At the HSE06+D3(BJ) level, Cu$_{2}$VTe$_{4}$ (copper vanadium telluride) [P$\bar{4}$2m, tetragonal] shows a volume of 25.3 Å³ per atom.
According to r²SCAN, HfSnO$_{4}$ (hafnium tin oxide) [Cmmm, orthorhombic] ((1,1) superlattice) has a density of 8.128 g/cm³, a mean distance to the nearest neighbour of 2.071 Å, a lattice constant a of 6.769 Å, a lattice constant b of 6.819 Å, a lattice constant c of 3.198 Å and a mean distance from Sn to its 6 nearest neighbours of 2.074 Å.
According to GGA-PBEsol, Mn3CoSn8 [P422] (remark: doubtful) has a density of states within about 0.4 eV of the Fermi level of 0.690 states/eV per atom, a spin polarisation near the Fermi level of 3.14 %, a shear modulus (Hill average) of 58.25 GPa, a Young's modulus (Hill average) of 144.9 GPa, an elastic constant C11 of 188.4 GPa and an elastic constant C12 of 39.12 GPa.
According to LAK, Sc$_{3}$In$_{3}$AlN$_{7}$ (scandium indium aluminum nitride) [R3m, rhombohedral] has a mean electron effective mass of 0.56 electron masses.
According to r²SCAN, Ca$_{3}$BAsO$_{3}$ [P6$_{3}$/mmc, hexagonal] has a lattice constant a of 5.072 Å, a lattice constant c of 12.12 Å, a density of 3.125 g/cm³ and a mean distance to the nearest neighbour of 1.966 Å.
According to GAM, NaCl-type magnesium telluride (P = 1 GPa) has a volume of 27.1 Å³ per atom. When MgTe (P63mc) at ambient pressure is measured, the volume is 32.42 Å³/atom (diffraction).
At the PET-MAD-S 1.6 (machine-learned potential) level, Ir$_{5}$Pt$_{3}$ intermetallic [P4/mmm, tetragonal] (P = 2.5 GPa) shows a lowest optical phonon at the zone centre (negative if imaginary) of 51.18 cm⁻¹.
At the GGA-PBEsol level, Ba$_{3}$Mg$_{2}$ intermetallic [P$\bar{3}$m1, trigonal] shows a resistivity from phonons at 300 K (in the basal plane) of 99.38 μΩ cm, a resistivity from phonons at 300 K (along c) of 126.9 μΩ cm, an electron-phonon coupling constant λ of 0.669 and an electrons' mean free path at 300 K of 2.437 nm.
At the PBEsol+DMFT level, KLaTi$_{2}$O$_{6}$ (potassium lanthanum titanium oxide) [C2/m, monoclinic] (uniaxial strain ε = +2% along [010]) shows a theoretical band gap of 4.94 eV.
At the GGA-PBEsol level, A15 vanadium-gallium (+5.4% shear, axes [110] and [001]) shows a theoretical band gap of 0.00 eV. In experiments on unstrained V3Ga (β, Cr3Si type, Pm-3n), the band gap is 0 eV (a metal, no gap).
At the HSE12s level, Sr$_{2}$Cu$_{2}$Al intermetallic [Immm, orthorhombic] shows a theoretical band gap of 0.00 eV.
At the HSE level, BaSrAsI [R3m, rhombohedral] (under biaxial strain of -1.6% in the (11$\bar{2}$0) plane) shows a volume of 38.3 Å³ per atom.
According to GGA-PBEsol, CdSiN$_{2}$ [I$\bar{4}$2d, tetragonal] (P = 15 GPa) has a theoretical smallest direct gap of 2.618 eV.
According to HSE, Al2B2NAs3 [Cm] has a theoretical band gap of 0.44 eV.
At the PET-OMat-S (machine-learned potential) level, zinc silicate [I$\bar{4}$2m, tetragonal] shows a volume of 12.8 Å³ per atom. Experimentally, Zn2SiO4 (R-3) has a volume of 12.42 Å³/atom (diffraction).
According to HSE12, Mo3Ir [Pm-3n] (+2% uniaxial strain along [111], other dimensions held) (remark: without LO-TO splitting) has a highest zone-center phonon frequency of 223 cm⁻¹.
According to GGA-PBEsol, MgCa$_{2}$F$_{6}$ (magnesium calcium fluoride) [P$\bar{3}$1m, trigonal] has a mean electron effective mass of 0.56 electron masses.
At the r²SCAN+D3(BJ) level, Li5CuO4 [C2/m] (remark: without LO-TO splitting) shows a highest zone-center phonon frequency of 675 cm⁻¹.
At the PBEsol+D3(BJ) level, tetrafluoroethene [P2$_{1}$/c, monoclinic] shows a volume of 12.9 Å³ per atom.
According to GGA-PBEsol, AuBiO4 [I-4] (remark: without LO-TO splitting) has a highest zone-center phonon frequency of 580 cm⁻¹.
At the r²SCAN level, SrPt$_{2}$Cd$_{3}$ intermetallic [P6/mmm, hexagonal] shows a bulk modulus of 85 GPa.
At the MACE-MPA-0 (machine-learned potential) level, TaPt2 [Cmcm] (+1.5% uniaxial strain along [100]) (remark: without LO-TO splitting) shows a highest zone-center phonon frequency of 164 cm⁻¹.
At the PET-MAD-S 1.6 (machine-learned potential) level, calcite-type gallium borate (uniaxial strain ε = +1.6% along [0001]) shows a mean lattice thermal conductivity at 300 K of 13.97 W/(m K), a lattice thermal conductivity across the c axis at 300 K of 13.56 W/(m K), a lattice thermal conductivity along the c axis at 300 K of 14.80 W/(m K) and a mean lattice thermal conductivity at 300 K with a single isotope of each element of 14.23 W/(m K).
According to MGGAC, YIn$_{2}$GaN$_{4}$ (yttrium indium gallium nitride) [Pm, monoclinic] has a mean electron effective mass of 0.16 electron masses.